{"formula": "CaCdAsH", "sg": "P6_3mc", "xc": "DFT-PBEsol", "remark": "doubtful", "static dielectric constant": 16.5}
{"formula": "half-Heusler TiPtGe", "sg": "F-43m", "case": "at 3 GPa", "xc": "r2SCAN-L", "volume [Å³/atom]": 17.4}
{"formula": "SiO2", "sg": "Ibam", "experiment": "SiO2 (P3221): volume = 12.54 Å³/atom (diffraction)", "xc": "MACE-MPA-0 (machine-learned potential)", "volume [Å³/atom]": 13.8}
{"formula": "In2SnBr2I2", "sg": "C2/m", "xc": "DD-RSH-CAM", "calculated smallest direct gap [eV]": 1.833}